DFT results

We ran DFT (r2SCAN) on trigonal Ru-Cu-Ni compound Ru4CuNi in P-3m1, no. 164 (1 + 1 superlattice) and found that its calculated energy gap is 0.0 eV.
When half-Heusler NiZrGe is calculated with DFT (PBEsol), the maximum zone-centre phonon frequency ω_max of the modelled cell is 253.9 1/cm.
When a sheet of GeBiSbSe4 (two layers, turned 180°, Se over Se) is calculated with rev-vdW-DF2, the cell parameter a is 4.036 angstrom, the mean nearest-neighbour distance is 2.805 angstrom, the thickness between the outermost atoms is 24.68 angstrom and the spacing d between monolayer centers in the bilayer is 14.12 angstrom.
We ran r²SCAN+rVV10 on WMoSe2S2 in P-6m2 (2 + 2 superlattice) and found that its calculated energy gap is 0.6 eV. In the lab, WMoSe2S2 (alloy, P63/mmc) shows an optical gap of 1.74 eV (nanostructure, UV-Vis absorbance).
We ran DFT (PBE) on orthorhombic YAlSi (yttrium aluminum silicide) in Cmcm, no. 63 and found that its cell parameter a is 4.005 angstrom, its unit cell dimension b is 10.31 angstrom, its lattice constant c is 5.716 angstrom, its crystallographic density D_x is 4.052 g/cm³, its mean nearest-neighbour distance is 2.749 angstrom and its average bond length from Si to its 9 closest atoms is 2.841 angstrom. Experimentally, it has a = 3.995, b = 10.298, c = 5.708 Å (diffraction, on the paper's own axes).
We ran LAK on Ni2SnBi in P-6m2 (3 + 3 superlattice) and found that its calculated energy gap is 0.0 eV.
When Sn2Ge2Se2TeS in Pm (1 + 1 superlattice) is calculated with rVV10, the direction-averaged hole mass m_h (harmonic mean) is 0.478 m_e.
We ran PET-MAD-S 1.6 (machine-learned potential) on trigonal Cd-Ag compound CdAg in P-3m1, no. 164 (2 + 2 superlattice) and found that its average volume per atom is 19 Å^3/atom. In the lab, CdAg (Pm-3m) shows a volume of 18.46 Å³/atom (diffraction).
When monoclinic ordered In0.25Ga0.25Al0.5As0.25P0.5Sb0.25 in Pm, no. 6 (2 + 2 superlattice) is calculated with DFT (PBEsol), the average bond length from In to its 4 closest atoms is 2.603 angstrom and the average bond length from Ga to its 4 closest atoms is 2.479 angstrom.
When hexagonal WNbSe2S2 in P-6m2, no. 187 (4 + 4 superlattice) is calculated with PBE+D3(BJ), the average DOS within approximately ±0.4 eV of the Fermi level is 0.389 states/eV per atom.
When Co2NiIrAl4 in P4/mmm (1 + 1 superlattice) is calculated with TPSS, the average DOS within approximately ±0.4 eV of the Fermi level is 0.399 states/eV per atom and the electron spin polarization in an energy window around E_F is 13.11 %.
When trigonal WNbSeSTe2 in P3m1, no. 156 (1 + 1 superlattice) is calculated with DFT (PBE) (remark: doubtful), the average DOS within approximately ±0.4 eV of the Fermi level is 0.465 states/eV per atom.
We ran MS2 on trigonal ordered ReMoSSe2.5Te0.5 in P3m1, no. 156 (2 + 2 superlattice) and found that its average DOS within approximately ±0.4 eV of the Fermi level is 0.453 states/eV per atom.
We ran DFT (PBEsol) on rock salt mercury oxide in Fm-3m, no. 225 (remark: doubtful: the average over energy may be far from the value at the Fermi level itself, and can even change the other way) and found that its average DOS within approximately ±0.4 eV of the Fermi level is 0.191 states/eV per atom.
We ran DFT (PBE) on a two-dimensional crystal of tungsten disulphide and found that its E_vac − E_VBM is 5.6 eV.
We ran PET-OMat-S (machine-learned potential) on tetragonal Mg2CdAs2 (magnesium cadmium arsenide) in P-4m2, no. 115 and found that its average volume per atom is 22 Å^3/atom.
When rhombohedral Co-Pd-Ni compound CoPd2Ni2 in R3m, no. 160 is calculated with DFT (PBE), the average DOS within approximately ±0.4 eV of the Fermi level is 1.279 states/eV per atom, the electron spin polarization in an energy window around E_F is -64.41 % and the largest local spin magnetic moment μ_spin is 1.917 μ_B.
We ran PBE+D3 on monoclinic CaMgCd2Cl8 (calcium magnesium cadmium chloride) in P2/m, no. 10 (1 + 1 superlattice) and found that its electron effective mass m* is 0.44 m_e.
We ran DFT (PBEsol) on trigonal ordered Cd0.5Zn0.5S0.5Se0.5 in P3m1, no. 156 and found that its calculated energy gap is 1.1 eV. Experiment gives Cd0.5Zn0.5S0.5Se0.5 (wurtzite, P63mc) a band gap of 2.43 eV (film, 300 K, optical transmission).
When a two-dimensional crystal of gallium(II) sulfide (two layers, parallel, S over a hollow) is calculated with PBE+D3(BJ), the electron affinity (EA) is 3.9 eV.
We ran DFT (PBE) on trigonal Cs2PdC2 (cesium palladium carbide) in P-3m1, no. 164 and found that its average volume per atom is 30 Å^3/atom. As measured, Cs2PdC2 (P-3m1) has a volume of 29.02 Å³/atom (diffraction).
When zinc-blende GaAs in F-43m is calculated with DFT (PBEsol), the calculated energy gap is 0.3 eV. In the lab, it shows a band gap of 1.42 eV (sphalerite, 298 K).
We ran DFT (PBE) on trigonal gadolinium scandate in P3m1, no. 156 (1 + 1 superlattice) and found that its calculated energy gap is 3.1 eV.
We ran DFT (PBE) on monoclinic Fe2CoNiB4 (iron cobalt nickel boride) in Pm, no. 6 (2 + 2 superlattice) and found that its average DOS within approximately ±0.4 eV of the Fermi level is 0.589 states/eV per atom and its largest local spin magnetic moment μ_spin is 0.911 μ_B.
When tetragonal ordered Al0.5Ga0.5N in P-4m2, no. 115 (3 + 3 superlattice) is calculated with DFT (PBEsol), the electron effective mass m* is 0.24 m_e.
We ran DFT (PBE) on monoclinic Mn-Fe-Co-Ni compound MnFeCoNi2 in Pm, no. 6 (1 + 1 superlattice) and found that its crystallographic density D_x is 8.240 g/cm³, its mean nearest-neighbour distance is 2.472 angstrom, its cell parameter a is 6.245 angstrom, its unit cell dimension b is 2.589 angstrom, its lattice constant c is 7.384 angstrom and its β angle of the conventional unit cell is 104.2 °.
We ran DFT (PBEsol) on tetragonal Ca-La-Bi compound CaLaBi in I4/mmm, no. 139 (1 + 1 superlattice) and found that its calculated energy gap is 0.0 eV.
We ran PET-MAD-S 1.6 (machine-learned potential) on monoclinic ordered GeS0.5Te0.5 in Cm, no. 8 (remark: doubtful: it relaxed to a cell whose proportions differ from the given one's by over 8%) and found that its average volume per atom is 25 Å^3/atom.
We ran GFN1-xTB (tight binding) on NaCl-type aluminium phosphide and found that its average volume per atom is 17 Å^3/atom.
We ran DFT (PBE) on tetragonal ordered MnCoSb0.5As0.5 in P-4m2, no. 115 (2 + 2 superlattice) and found that its average volume per atom is 15 Å^3/atom.
We ran DFT (r2SCAN) on a two-dimensional crystal of Sb2Se2Te (two layers, turned 180°, Se over Sb) and found that its calculated energy gap is 0.5 eV.
When a sheet of SnTe2 is calculated with DFT (LDA) (remark: doubtful), the average DOS within approximately ±0.2 eV of the Fermi level is 0.517 states/eV per atom.